Relaxed structures from a DFT study of Ag on C's site in Si2CN4 (Aea2)

They can include metastable forms and reference structures, such as a clean host or a free molecule. Learned potentials proposed many of the starting structures, and made any amorphous part.

A periodic cell (1 Ag, 11 C, 48 N and 24 Si atoms, charge -1, atomic moments summing to 1.5 μB), relaxed in r2SCAN with forces of up to 0.16 eV/Å left:
84
Lattice="10.9346 0 0 5.4673 -6.963 -7.2743 5.4673 6.963 -7.2743" pbc="T T T"
C 16.402 0.036 -14.333
Ag 10.821 -0.097 -13.913
C 19.103 -0.032 -11.893
C 13.665 0.069 -11.884
N 18.843 1.142 -11.876
N 13.43 1.251 -11.896
N 19.339 -1.215 -11.843
N 13.912 -1.111 -11.803
Si 7.666 -4.142 -9.674
Si 13.168 -4.122 -9.695
Si 10.423 -2.8 -9.725
Si 15.883 -2.819 -9.698
Si 16.945 2.796 -9.738
Si 11.449 2.892 -9.723
Si 8.694 4.133 -9.704
Si 14.217 4.145 -9.705
C 10.931 0.043 -9.56
N 11.102 1.238 -9.552
N 10.761 -1.153 -9.516
C 16.446 -0.025 -9.501
N 16.633 1.159 -9.534
N 16.267 -1.21 -9.409
N 11.651 -3.743 -8.952
N 8.912 -3.168 -8.964
N 7.507 3.14 -8.956
N 12.953 3.24 -8.951
N 15.676 3.643 -8.962
N 17.092 -3.762 -8.921
N 14.367 -3.141 -8.949
N 10.212 3.803 -8.938
Si 11.498 -4.112 -7.281
Si 8.768 -2.779 -7.294
Si 14.159 -2.696 -7.296
Si 7.687 2.803 -7.267
Si 13.131 2.879 -7.282
Si 15.986 3.958 -7.282
Si 10.375 4.179 -7.27
Si 5.924 -3.929 -7.196
N 13.462 -1.155 -7.173
N 6.138 5.223 -7.213
C 13.493 0.05 -7.117
C 8.38 0.05 -7.097
N 8.368 1.254 -7.103
N 11.105 -5.734 -7.023
N 8.422 -1.153 -7.036
N 13.493 1.25 -7.012
N 10.764 5.807 -7.039
N 15.718 -2.725 -6.566
N 13.025 -3.774 -6.54
N 7.515 -3.672 -6.543
N 10.276 -3.15 -6.537
N 6.125 2.78 -6.505
N 11.621 3.238 -6.52
N 8.862 3.839 -6.512
N 14.399 3.782 -6.541
N 5.228 -5.191 -6.377
Si 13.141 -4.172 -4.874
Si 7.628 -4.069 -4.878
Si 10.408 -2.8 -4.856
Si 14.238 4.124 -4.863
Si 4.883 -2.719 -4.839
Si 6.046 2.738 -4.799
Si 11.477 2.847 -4.848
Si 8.74 4.214 -4.841
N 10.78 -1.171 -4.592
C 10.936 0.024 -4.627
N 11.09 1.22 -4.607
N 5.048 -1.106 -4.357
C 5.431 0.032 -4.334
N 5.802 1.174 -4.214
N 11.631 -3.767 -4.128
N 6.173 -3.594 -4.083
N 3.415 -3.238 -4.097
N 8.891 -3.154 -4.116
N 7.542 3.233 -4.091
N 12.999 3.174 -4.093
N 4.811 3.747 -4.116
N 10.26 3.812 -4.103
N 2.826 -1.202 -2.236
N 8.462 -1.167 -2.158
C 2.689 -0.008 -2.198
C 8.28 0.026 -2.183
N 8.102 1.219 -2.156
N 2.566 1.193 -2.123

A periodic cell (1 Ag, 23 C, 96 N and 48 Si atoms, charge +1, atomic moments summing to 1.4 μB), relaxed in r2SCAN with forces of up to 0.12 eV/Å left:
168
Lattice="0 -13.9259 0 0 0 -14.5487 10.9346 -6.963 -7.2743" pbc="T T T"
N 10.235 -17.183 -21.084
Si 7.638 -18.13 -19.392
Si 10.381 -16.812 -19.405
Si 8.751 -9.846 -19.407
N 8.52 -8.182 -19.275
N 10.738 -15.18 -19.178
C 8.234 -7.012 -19.211
N 7.957 -5.842 -19.105
N 8.872 -17.169 -18.662
N 7.48 -10.708 -18.646
N 10.213 -10.304 -18.609
Si 8.719 -16.751 -16.997
Si 7.668 -11.098 -16.979
Si 10.402 -9.815 -16.97
Si 4.957 -9.735 -16.993
Si 5.973 -4.108 -16.965
N 8.353 -15.118 -16.779
C 8.197 -13.922 -16.784
N 10.783 -8.179 -16.812
N 8.041 -12.726 -16.736
N 5.346 -8.114 -16.73
C 5.452 -6.913 -16.725
N 5.55 -5.713 -16.653
N 7.495 -17.696 -16.232
N 10.234 -17.104 -16.246
N 6.156 -10.719 -16.234
N 3.437 -10.089 -16.243
N 8.888 -10.139 -16.215
N 4.773 -3.101 -16.215
Ag 1.262 -14.567 -14.736
Si 7.664 -18.057 -14.56
Si 10.387 -16.719 -14.573
Si 6.01 -11.078 -14.56
Si 0.583 -11.032 -14.592
Si 3.3 -9.757 -14.566
Si 2.303 -4.149 -14.579
Si 4.951 -16.699 -14.531
N 0.489 -12.761 -14.54
Si 8.737 -9.762 -14.545
N 10.758 -15.091 -14.323
C 5.474 -13.892 -14.295
N 5.625 -12.699 -14.297
N 2.913 -8.141 -14.287
N 8.36 -8.139 -14.277
C 2.792 -6.949 -14.335
C 8.202 -6.945 -14.315
N 2.669 -5.751 -14.321
N 8.043 -5.751 -14.292
N 5.31 -15.085 -14.231
N 6.151 -17.695 -13.805
N 8.875 -17.08 -13.816
N 2.064 -10.688 -13.804
N 7.521 -10.737 -13.806
N 4.796 -10.11 -13.81
N 10.252 -10.107 -13.788
N 0.753 -3.882 -13.762
N 3.427 -3.136 -13.781
N 0.496 -2.22 -13.671
Si 8.713 -16.736 -12.138
Si 2.207 -11.094 -12.131
Si 7.666 -11.106 -12.134
Si 4.937 -9.771 -12.13
Si 10.388 -9.742 -12.113
Si 5.997 -4.146 -12.132
Si 3.281 -2.798 -12.091
Si 0.571 -4.217 -12.036
C 2.786 -13.909 -11.88
C 8.192 -13.922 -11.885
N 2.586 -12.723 -11.943
N 8.058 -12.724 -11.858
C 0.051 -7.041 -11.913
C 5.47 -6.963 -11.894
N 0.312 -5.863 -11.887
N 5.62 -5.769 -11.891
N 2.993 -15.091 -11.784
N 8.329 -15.119 -11.846
N 5.321 -8.158 -11.836
N 10.75 -8.117 -11.816
N 7.515 -17.731 -11.386
N 10.232 -17.09 -11.398
N 0.683 -10.785 -11.387
N 6.144 -10.755 -11.396
N 3.415 -10.125 -11.389
N 8.87 -10.123 -11.372
N 4.791 -3.186 -11.362
N 2.063 -3.76 -11.336
Si 7.663 -18.114 -9.716
Si 4.961 -16.745 -9.689
Si 10.384 -16.749 -9.729
Si 0.52 -11.127 -9.702
Si 5.956 -11.12 -9.729
Si 3.248 -9.764 -9.714
Si 8.697 -9.821 -9.694
Si 2.228 -4.125 -9.657
C 5.46 -13.934 -9.473
N 5.537 -12.73 -9.468
C 2.741 -6.945 -9.454
N 8.01 -5.826 -9.471
C 0.003 -0.021 -9.507
N 5.384 -15.135 -9.416
N 10.719 -15.12 -9.429
N 0.155 -12.752 -9.425
N 2.867 -8.144 -9.445
C 8.209 -7.012 -9.429
N 2.614 -5.747 -9.407
N 8.421 -8.197 -9.317
N 8.898 -17.17 -8.96
N 7.474 -10.795 -8.966
N 2.036 -10.742 -8.97
N 10.213 -10.243 -8.956
N 4.766 -10.124 -8.975
N 6.161 -17.739 -8.947
N 0.701 -3.782 -8.926
N 3.441 -3.144 -8.933
Si 8.717 -16.824 -7.285
Si 7.567 -11.21 -7.3
Si 2.195 -11.071 -7.288
Si 10.295 -10.046 -7.285
Si 4.926 -9.767 -7.302
Si 5.975 -4.157 -7.27
Si 3.28 -2.767 -7.263
Si 0.542 -4.121 -7.246
C 8.13 -14.023 -7.063
N 7.899 -12.84 -7.063
N 8.364 -15.202 -7.004
N 2.914 -15.069 -7.001
C 2.754 -13.874 -7.024
N 2.599 -12.68 -6.983
N 5.378 -8.165 -7.026
C 5.45 -6.962 -7.041
C 0.003 -6.936 -7.029
N 5.525 -5.759 -6.993
N 0.186 -5.745 -6.947
N 0.67 -10.725 -6.554
N 3.398 -10.063 -6.564
N 7.507 -17.787 -6.527
N 6.096 -10.782 -6.535
N 8.824 -10.307 -6.526
N 2.057 -3.731 -6.511
N 4.795 -3.141 -6.517
Si 0.53 -11.066 -4.88
Si 3.268 -9.691 -4.894
Si 4.948 -16.705 -4.843
Si 5.968 -11.081 -4.845
Si 2.212 -4.069 -4.836
C 0.017 -13.89 -4.597
C 5.48 -13.896 -4.577
N 0.227 -12.703 -4.579
N 2.943 -8.058 -4.63
C 2.779 -6.866 -4.608
N 5.338 -15.093 -4.548
N 5.618 -12.7 -4.531
N 2.623 -5.673 -4.517
N 6.133 -17.716 -4.099
N 2.031 -10.626 -4.147
N 4.764 -10.091 -4.117
N 0.683 -3.746 -4.096
N 3.41 -3.066 -4.091
Si 2.242 -11.02 -2.501
N 2.742 -12.654 -2.437
Si 0.562 -4.163 -2.443
Si 3.263 -2.738 -2.416
C 2.799 -13.839 -2.279
C 0.026 -6.977 -2.183
N 0.273 -5.796 -2.141
N 2.818 -15.041 -2.023
N 0.725 -10.714 -1.723
N 2.053 -3.73 -1.672

A periodic cell (1 Ag, 23 C, 96 N and 48 Si atoms, charge +1, atomic moments summing to 1.4 μB), relaxed in r2SCAN:
168
Lattice="0 -13.9259 0 0 0 -14.5487 10.9346 -6.963 -7.2743" pbc="T T T"
N 10.233 -17.013 -21.082
Si 7.637 -18.06 -19.383
Si 10.378 -16.732 -19.386
Si 8.749 -9.781 -19.428
N 8.578 -8.098 -19.274
C 8.22 -6.941 -19.189
N 10.749 -15.112 -19.096
N 7.932 -5.782 -19.073
N 7.495 -10.666 -18.664
N 8.875 -17.114 -18.645
N 10.239 -10.169 -18.645
Si 8.713 -16.722 -16.971
Si 7.665 -11.069 -16.992
Si 4.923 -9.76 -16.988
Si 10.404 -9.776 -16.97
Si 5.983 -4.124 -16.968
C 10.93 -20.873 -16.776
C 8.199 -13.894 -16.783
N 8.059 -12.696 -16.773
N 10.816 -8.148 -16.794
N 8.344 -15.09 -16.745
N 5.303 -8.138 -16.723
C 5.452 -6.941 -16.74
N 5.602 -5.746 -16.697
N 7.5 -17.689 -16.223
N 10.232 -17.076 -16.229
N 6.148 -10.728 -16.244
N 3.408 -10.123 -16.236
N 8.884 -10.107 -16.233
N 4.765 -3.158 -16.221
Si 7.67 -18.061 -14.552
Si 5.997 -11.098 -14.57
Si 3.282 -9.768 -14.563
Si 2.274 -4.147 -14.575
Si 4.95 -16.728 -14.548
Si 10.396 -16.733 -14.546
Si 0.535 -11.005 -14.534
Si 8.729 -9.77 -14.55
N 5.319 -15.108 -14.277
N 10.784 -15.115 -14.273
C 5.467 -13.913 -14.322
N 5.614 -12.718 -14.303
N 2.896 -8.15 -14.28
N 8.36 -8.148 -14.276
C 2.729 -6.961 -14.306
C 8.203 -6.953 -14.315
N 2.546 -5.769 -14.261
N 8.048 -5.759 -14.295
N 0.059 -12.584 -13.954
N 0.683 -2.119 -14.033
N 6.157 -17.708 -13.802
N 8.881 -17.09 -13.801
N 7.511 -10.752 -13.821
N 2.052 -10.713 -13.798
N 4.784 -10.13 -13.813
N 10.247 -10.134 -13.812
N 0.739 -3.791 -13.753
N 3.445 -3.18 -13.785
Ag 0.077 -0.415 -13.024
Si 8.727 -16.753 -12.122
Si 2.196 -11.086 -12.122
Si 7.654 -11.124 -12.148
Si 4.933 -9.78 -12.135
Si 10.397 -9.79 -12.134
Si 6.006 -4.156 -12.13
Si 3.302 -2.802 -12.112
Si 0.559 -4.153 -12.043
C 2.793 -13.903 -11.87
C 8.198 -13.937 -11.882
N 2.542 -12.722 -11.872
N 8.04 -12.741 -11.867
C 0.009 -6.966 -11.88
C 5.471 -6.971 -11.893
N 0.204 -5.776 -11.894
N 5.625 -5.777 -11.875
N 3.016 -15.086 -11.816
N 8.361 -15.13 -11.832
N 5.316 -8.166 -11.849
N 10.784 -8.177 -11.837
N 7.518 -17.734 -11.375
N 10.24 -17.129 -11.377
N 6.136 -10.768 -11.396
N 0.671 -10.738 -11.385
N 3.412 -10.126 -11.383
N 8.863 -10.137 -11.408
N 4.8 -3.192 -11.364
N 2.062 -3.735 -11.35
Si 7.663 -18.107 -9.703
Si 4.957 -16.75 -9.692
Si 10.389 -16.784 -9.706
Si 0.509 -11.086 -9.701
Si 5.959 -11.117 -9.723
Si 3.246 -9.766 -9.707
Si 8.701 -9.816 -9.736
Si 2.221 -4.121 -9.677
C 5.465 -13.935 -9.461
N 0.112 -12.712 -9.456
C 2.728 -6.947 -9.472
N 8.035 -5.813 -9.451
N 10.794 -15.175 -9.409
N 5.351 -15.133 -9.419
N 5.582 -12.734 -9.438
N 8.458 -8.186 -9.357
N 2.869 -8.144 -9.443
C 8.237 -7 -9.441
N 2.584 -5.75 -9.448
N 7.471 -10.752 -8.974
N 2.027 -10.74 -8.963
N 10.202 -10.28 -9.011
N 4.758 -10.133 -8.964
N 0.691 -3.776 -8.953
N 6.159 -17.736 -8.941
N 8.881 -17.143 -8.947
N 3.438 -3.159 -8.941
Si 10.334 -9.97 -7.369
Si 8.696 -16.742 -7.287
Si 2.186 -11.101 -7.285
Si 7.604 -11.128 -7.306
Si 4.905 -9.772 -7.288
Si 5.989 -4.151 -7.264
Si 0.534 -4.14 -7.277
Si 3.273 -2.8 -7.27
C 8.136 -13.936 -7.069
N 2.893 -15.107 -7.001
N 8.27 -15.132 -7.046
C 2.733 -13.913 -7.041
N 2.573 -12.719 -7.023
N 8.006 -12.738 -7.03
N 5.298 -8.155 -7.012
C 0.006 -6.957 -7.034
C 5.446 -6.96 -7.029
N 0.164 -5.763 -7.009
N 5.601 -5.766 -6.981
N 8.858 -10.178 -6.561
N 7.516 -17.737 -6.517
N 0.671 -10.757 -6.532
N 6.12 -10.744 -6.538
N 3.394 -10.124 -6.536
N 2.053 -3.777 -6.538
N 4.789 -3.157 -6.522
Si 0.526 -11.126 -4.858
Si 5.982 -11.079 -4.856
Si 3.241 -9.773 -4.858
Si 2.211 -4.142 -4.868
Si 4.924 -16.713 -4.847
N 5.291 -15.088 -4.577
C 5.473 -13.897 -4.601
N 0.172 -12.752 -4.581
N 5.663 -12.707 -4.564
N 2.861 -8.153 -4.583
C 2.732 -6.956 -4.618
N 2.604 -5.758 -4.588
C 0.009 -0.02 -4.605
N 6.136 -17.68 -4.092
N 2.036 -10.754 -4.101
N 4.761 -10.12 -4.114
N 0.681 -3.816 -4.129
N 3.408 -3.156 -4.108
Si 0.556 -4.211 -2.47
Si 2.206 -11.121 -2.428
Si 3.252 -2.808 -2.432
N 2.845 -15.126 -2.151
C 2.725 -13.928 -2.175
C 0.038 -7.023 -2.187
N 0.226 -5.833 -2.164
N 2.608 -12.728 -2.135
N 0.674 -10.791 -1.673
N 2.05 -3.814 -1.692

A periodic cell (1 Ag, 11 C, 48 N and 24 Si atoms, charge +1, atomic moments summing to 1.4 μB), relaxed in r2SCAN with forces of up to 0.23 eV/Å left:
84
Lattice="10.9346 0 0 5.4673 -6.963 -7.2743 5.4673 6.963 -7.2743" pbc="T T T"
C 16.422 -0.003 -14.316
Ag 10.764 0.381 -13.054
N 13.361 1.181 -11.953
N 19.265 -1.227 -11.859
C 13.661 0.011 -11.911
C 19.079 -0.032 -11.873
N 13.91 -1.162 -11.823
N 18.909 1.162 -11.829
Si 13.187 -4.158 -9.726
Si 7.725 -4.144 -9.729
Si 10.465 -2.826 -9.729
Si 15.878 -2.767 -9.744
Si 11.472 2.824 -9.707
Si 16.952 2.839 -9.703
Si 8.738 4.148 -9.694
Si 14.202 4.14 -9.69
N 10.865 -1.205 -9.466
C 10.956 -0.003 -9.518
C 16.384 0.038 -9.458
N 11.039 1.2 -9.532
N 16.207 -1.152 -9.418
N 16.548 1.23 -9.427
N 11.669 -3.806 -8.972
N 17.159 -3.673 -9.019
N 8.951 -3.185 -8.987
N 14.385 -3.171 -8.974
N 12.995 3.138 -8.963
N 10.262 3.802 -8.959
N 7.525 3.19 -8.945
N 15.738 3.814 -8.948
Si 6.101 -3.991 -7.375
Si 11.477 -4.158 -7.294
Si 8.8 -2.795 -7.32
Si 14.155 -2.834 -7.312
Si 7.722 2.804 -7.283
Si 13.127 2.784 -7.289
Si 15.884 4.027 -7.259
Si 10.429 4.154 -7.281
N 8.367 -1.188 -7.066
C 8.297 0.014 -7.083
N 11.051 -5.764 -7.019
N 13.879 -1.213 -6.996
C 13.673 -0.026 -7.039
N 8.228 1.216 -7.042
N 13.479 1.16 -7.014
N 10.855 5.76 -7
N 15.744 -4.862 -6.762
N 5.438 5.594 -6.657
N 7.568 -3.756 -6.559
N 12.985 -3.809 -6.528
N 10.285 -3.156 -6.544
N 15.68 -3.224 -6.491
N 6.172 3.038 -6.541
N 11.625 3.152 -6.538
N 14.359 3.737 -6.53
N 8.892 3.842 -6.546
Si 13.135 -4.161 -4.852
Si 7.675 -4.117 -4.869
Si 10.418 -2.813 -4.862
Si 11.485 2.798 -4.859
Si 14.22 4.118 -4.857
Si 8.77 4.171 -4.865
Si 4.927 -2.798 -4.798
Si 6.049 2.793 -4.838
N 5.283 -1.169 -4.727
N 10.742 -1.187 -4.582
C 5.485 0.012 -4.605
C 10.912 0.005 -4.592
N 11.071 1.198 -4.537
N 5.684 1.189 -4.447
N 11.635 -3.767 -4.101
N 6.176 -3.732 -4.1
N 3.426 -3.206 -4.089
N 8.912 -3.203 -4.096
N 13.026 3.116 -4.132
N 7.556 3.203 -4.121
N 4.823 3.791 -4.137
N 10.292 3.814 -4.134
N 2.918 -1.177 -2.209
C 2.719 0.01 -2.168
C 8.223 -0.013 -2.21
N 8.115 1.185 -2.229
N 8.321 -1.215 -2.137
N 2.504 1.195 -2.059

A periodic cell (1 Ag, 11 C, 48 N and 24 Si atoms, atomic moments summing to 0.6 μB), relaxed in r2SCAN with forces of up to 0.11 eV/Å left:
84
Lattice="10.9346 0 0 5.4673 -6.963 -7.2743 5.4673 6.963 -7.2743" pbc="T T T"
C 16.412 -0.001 -14.345
Ag 10.966 0.005 -13.176
C 13.688 -0.01 -11.884
C 19.099 -0.006 -11.886
N 13.291 1.136 -11.874
N 18.838 1.167 -11.865
N 14.039 -1.16 -11.839
N 19.379 -1.181 -11.841
Si 7.687 -4.168 -9.724
Si 13.165 -4.127 -9.715
Si 10.416 -2.818 -9.719
Si 15.898 -2.838 -9.729
Si 11.45 2.847 -9.72
Si 16.919 2.8 -9.732
Si 8.696 4.118 -9.714
Si 14.204 4.143 -9.732
N 10.77 -1.182 -9.475
N 16.33 -1.224 -9.49
C 10.93 0.014 -9.503
C 16.415 -0.022 -9.53
N 11.088 1.209 -9.491
N 16.497 1.179 -9.514
N 11.645 -3.768 -8.971
N 17.109 -3.804 -8.975
N 8.903 -3.195 -8.978
N 14.375 -3.148 -8.973
N 7.504 3.117 -8.968
N 12.963 3.215 -8.977
N 10.222 3.792 -8.967
N 15.701 3.752 -8.974
Si 5.94 -4.071 -7.289
Si 11.479 -4.143 -7.302
Si 8.725 -2.859 -7.301
Si 14.177 -2.763 -7.306
Si 7.696 2.761 -7.293
Si 13.149 2.861 -7.305
Si 10.398 4.145 -7.294
Si 15.935 4.07 -7.294
N 13.683 -1.16 -7.093
C 8.248 -0.044 -7.063
C 13.63 0.044 -7.093
N 8.193 1.161 -7.051
N 11.111 -5.771 -7.045
N 8.309 -1.248 -7.013
N 13.568 1.247 -7.037
N 5.991 5.42 -6.977
N 10.78 5.768 -7.037
N 15.852 -5.368 -6.864
N 7.501 -3.841 -6.563
N 10.243 -3.197 -6.553
N 14.372 3.836 -6.561
N 12.988 -3.768 -6.547
N 15.728 -2.959 -6.546
N 6.147 2.969 -6.541
N 11.63 3.183 -6.549
N 8.885 3.778 -6.543
Si 7.628 -4.16 -4.878
Si 13.117 -4.149 -4.879
Si 10.38 -2.835 -4.878
Si 11.501 2.795 -4.877
Si 8.774 4.144 -4.871
Si 14.228 4.148 -4.875
Si 4.904 -2.769 -4.838
Si 6.029 2.794 -4.836
C 10.939 -0.02 -4.653
N 10.673 -1.195 -4.624
N 11.202 1.155 -4.628
N 5.175 -1.151 -4.465
C 5.451 0.02 -4.484
N 5.72 1.191 -4.423
N 11.615 -3.765 -4.125
N 6.137 -3.737 -4.12
N 3.409 -3.221 -4.113
N 8.875 -3.238 -4.128
N 7.532 3.229 -4.112
N 13.012 3.177 -4.129
N 10.27 3.731 -4.121
N 4.808 3.788 -4.126
N 2.813 -1.227 -2.219
N 8.414 -1.178 -2.235
C 2.701 -0.029 -2.22
C 8.241 0.016 -2.241
N 2.596 1.173 -2.175
N 8.063 1.207 -2.207

A periodic cell (1 Ag, 11 C, 48 N and 24 Si atoms, atomic moments summing to 0.8 μB), relaxed in r2SCAN:
84
Lattice="10.9346 0 0 5.4673 -6.963 -7.2743 5.4673 6.963 -7.2743" pbc="T T T"
C 16.381 0.015 -14.348
Ag 10.971 -0.169 -13.48
N 19.346 -1.21 -11.877
C 19.088 -0.031 -11.9
C 13.697 0.055 -11.888
N 18.843 1.147 -11.87
N 13.435 1.235 -11.894
N 13.947 -1.122 -11.826
Si 7.654 -4.161 -9.701
Si 13.152 -4.116 -9.709
Si 10.401 -2.822 -9.731
Si 15.862 -2.816 -9.722
Si 16.917 2.79 -9.742
Si 11.426 2.857 -9.733
Si 8.672 4.124 -9.713
Si 14.19 4.161 -9.713
N 10.748 -1.179 -9.521
C 10.916 0.016 -9.548
C 16.424 -0.026 -9.507
N 11.085 1.211 -9.531
N 16.558 1.166 -9.507
N 16.299 -1.221 -9.441
N 11.631 -3.764 -8.966
N 8.888 -3.189 -8.975
N 14.35 -3.131 -8.958
N 7.482 3.134 -8.963
N 12.931 3.236 -8.978
N 15.667 3.686 -8.977
N 10.195 3.788 -8.965
N 17.068 -3.784 -8.95
Si 11.473 -4.137 -7.296
Si 5.945 -3.902 -7.25
Si 8.754 -2.808 -7.305
Si 14.134 -2.719 -7.301
Si 7.685 2.774 -7.287
Si 13.103 2.867 -7.308
Si 15.927 3.933 -7.295
Si 10.362 4.161 -7.295
N 13.527 -1.161 -7.104
C 8.327 0.008 -7.094
C 13.522 0.045 -7.106
N 8.3 1.21 -7.098
N 13.497 1.247 -7.053
N 10.752 5.785 -7.057
N 11.076 -5.754 -7.032
N 8.376 -1.195 -7.032
N 6.09 5.181 -7.009
N 13 -3.798 -6.552
N 15.696 -2.827 -6.554
N 14.36 3.785 -6.557
N 5.254 -5.301 -6.541
N 7.499 -3.721 -6.544
N 10.256 -3.169 -6.545
N 6.119 2.816 -6.524
N 11.598 3.211 -6.54
N 8.85 3.817 -6.533
Si 13.11 -4.172 -4.878
Si 7.635 -4.087 -4.869
Si 10.391 -2.804 -4.868
Si 11.458 2.829 -4.868
Si 14.21 4.116 -4.874
Si 8.732 4.193 -4.863
Si 4.871 -2.736 -4.831
Si 6.025 2.749 -4.809
N 10.771 -1.184 -4.602
C 10.93 0.009 -4.638
N 11.091 1.203 -4.614
N 5.104 -1.134 -4.379
C 5.445 0.017 -4.376
N 5.782 1.169 -4.28
N 11.601 -3.784 -4.134
N 6.129 -3.694 -4.125
N 3.387 -3.227 -4.112
N 8.867 -3.141 -4.123
N 7.519 3.24 -4.104
N 12.975 3.172 -4.11
N 4.782 3.74 -4.126
N 10.241 3.79 -4.118
N 2.795 -1.217 -2.224
C 2.665 -0.022 -2.205
C 8.269 0.035 -2.189
N 8.108 1.23 -2.176
N 8.444 -1.159 -2.139
N 2.536 1.178 -2.137

A periodic cell (1 Ag, 11 C, 48 N and 24 Si atoms, charge -1, atomic moments summing to 1.4 μB), relaxed in r2SCAN:
84
Lattice="10.9346 0 0 5.4673 -6.963 -7.2743 5.4673 6.963 -7.2743" pbc="T T T"
C 16.417 0.052 -14.339
Ag 21.238 -0.147 -14.088
C 13.675 0.11 -11.951
N 13.544 1.307 -11.995
N 13.803 -1.086 -11.85
N 18.932 1.127 -11.79
C 19.093 -0.078 -11.678
N 19.242 -1.262 -11.507
Si 7.744 -3.988 -9.753
Si 10.504 -2.81 -9.754
Si 11.431 2.833 -9.778
Si 13.216 -4.157 -9.714
Si 15.886 -2.683 -9.719
C 10.918 0.025 -9.662
N 10.876 1.232 -9.727
Si 16.981 2.894 -9.684
Si 14.173 4.099 -9.662
Si 8.764 4.258 -9.739
N 10.958 -1.178 -9.562
N 15.962 -1.019 -9.422
C 16.382 0.111 -9.422
N 16.781 1.246 -9.352
N 17.217 -3.473 -8.986
N 9.008 -3.107 -8.958
N 12.957 3.049 -8.986
N 7.532 3.356 -8.954
N 10.272 3.851 -8.979
N 11.711 -3.767 -8.949
N 14.433 -3.22 -8.947
N 15.688 3.742 -8.909
N 12.661 0.804 -7.38
Si 11.51 -4.122 -7.275
Si 6.124 -3.887 -7.329
Si 14.225 -2.886 -7.273
Si 8.878 -2.668 -7.307
Si 12.967 2.483 -7.333
Si 7.742 2.948 -7.303
Si 10.45 4.206 -7.299
N 5.739 -5.503 -7.173
C 13.225 -0.246 -7.186
Si 15.66 3.692 -7.182
N 8.595 -1.021 -7.101
C 8.439 0.173 -7.14
N 8.31 1.368 -7.129
N 10.963 -5.704 -7.031
N 10.926 5.811 -7.042
N 13.747 -1.304 -6.944
N 13.052 -3.913 -6.522
N 7.607 -3.521 -6.534
N 10.363 -3.067 -6.515
N 15.765 -3.061 -6.538
N 14.354 2.842 -6.459
N 6.226 3.128 -6.531
N 11.595 3.185 -6.538
N 8.908 3.966 -6.545
N 15.126 5.069 -6.343
Si 14.33 4.156 -5.026
Si 7.719 -4.012 -4.896
Si 4.937 -2.76 -4.861
Si 8.773 4.268 -4.857
Si 13.168 -4.217 -4.823
Si 10.465 -2.738 -4.822
Si 6.111 2.804 -4.843
Si 11.506 2.908 -4.838
C 5.555 0.011 -4.581
C 10.938 0.093 -4.55
N 5.948 1.146 -4.572
N 5.179 -1.132 -4.524
N 10.838 -1.114 -4.511
N 11.029 1.296 -4.522
N 13.034 3.228 -4.151
N 6.204 -3.673 -4.143
N 11.656 -3.749 -4.091
N 3.446 -3.197 -4.113
N 8.943 -3.116 -4.082
N 7.611 3.235 -4.104
N 4.837 3.67 -4.098
N 10.303 3.941 -4.125
N 2.984 -1.052 -2.276
C 8.168 -0.045 -2.198
C 2.751 0.134 -2.228
N 8.076 1.158 -2.207
N 8.246 -1.25 -2.13
N 2.514 1.314 -2.127

The host's own cell (Si2CN4), relaxed in HSE06 with the lattice held:
{"group": "Aea2", "cell": {"a": 5.467, "b": 13.926, "c": 4.85}, "sites": [["C", "4a", 0, 0, 0.0476], ["N", "8b", 0.0313, 0.0852, 0.0526], ["N", "8b", 0.1264, 0.2287, 0.6557], ["Si", "8b", 0.0971, 0.2023, 0.0008]]}

A periodic cell (1 Ag, 11 C, 48 N and 24 Si atoms, charge +3), relaxed in HSE06 with forces of up to 0.18 eV/Å left:
84
Lattice="10.9346 0 0 5.4673 -6.963 -7.2743 5.4673 6.963 -7.2743" pbc="T T T"
C 16.381 0.038 -14.285
N 12.861 1.248 -12.768
C 13.331 0.089 -12.366
N 19.362 -1.182 -12.052
N 13.755 -0.945 -12.041
C 19.167 -0.005 -11.938
N 18.992 1.172 -11.791
Si 13.123 -4.166 -9.672
Si 7.71 -4.09 -9.696
Si 10.418 -2.784 -9.696
Si 16.93 2.74 -9.696
Si 11.378 2.844 -9.694
Si 14.116 4.089 -9.67
Si 8.681 4.191 -9.707
Si 15.884 -2.871 -9.628
C 10.902 0.026 -9.553
N 10.935 1.226 -9.551
N 10.884 -1.174 -9.535
C 16.462 -0.076 -9.37
N 16.602 1.119 -9.372
N 16.321 -1.268 -9.31
N 17.1 -3.933 -8.902
N 11.606 -3.79 -8.936
N 14.368 -3.257 -8.917
N 8.887 -3.082 -8.937
N 12.897 3.122 -8.926
N 7.474 3.227 -8.924
N 15.651 3.681 -8.949
N 10.186 3.846 -8.934
Ag 6.654 6.345 -7.803
Si 11.422 -4.138 -7.253
Si 8.832 -2.589 -7.294
Si 12.969 2.67 -7.265
Si 7.744 2.902 -7.275
Si 15.647 3.859 -7.296
Si 10.404 4.219 -7.262
Si 6.13 -4.033 -7.196
Si 14.175 -2.912 -7.25
N 8.715 -0.915 -7.164
N 10.914 -5.727 -6.97
N 13.87 -1.279 -6.973
C 13.575 -0.121 -7.027
C 8.331 0.198 -7.028
N 13.287 1.045 -7.033
N 10.888 5.8 -6.991
N 7.956 1.329 -6.835
N 6.55 -5.734 -6.572
N 12.953 -3.864 -6.511
N 7.494 -3.291 -6.486
N 15.675 -3.339 -6.49
N 10.266 -3.102 -6.494
N 11.502 3.133 -6.5
N 6.184 3.344 -6.466
N 14.228 3.594 -6.494
N 8.848 3.963 -6.504
N 5.893 4.83 -6.472
Si 7.587 -3.883 -4.905
Si 4.861 -2.792 -4.857
Si 13.118 -4.189 -4.832
Si 10.415 -2.808 -4.806
Si 11.397 2.819 -4.81
Si 14.143 4.128 -4.846
Si 8.724 4.203 -4.815
N 5.208 -1.143 -4.713
C 5.448 0.025 -4.736
N 5.688 1.204 -4.739
Si 5.985 2.829 -4.746
N 10.688 -1.179 -4.45
C 10.864 0.011 -4.501
N 11.034 1.201 -4.475
N 11.607 -3.815 -4.077
N 6.126 -3.666 -4.07
N 3.37 -3.156 -4.091
N 7.48 3.315 -4.054
N 12.898 3.252 -4.065
N 4.719 3.748 -4.08
N 10.209 3.857 -4.06
N 8.907 -3.309 -4.049
N 2.856 1.267 -2.362
C 2.83 0.079 -2.309
N 7.978 1.136 -2.295
C 8.159 -0.047 -2.238
N 8.349 -1.235 -2.142
N 2.737 -1.133 -2.135
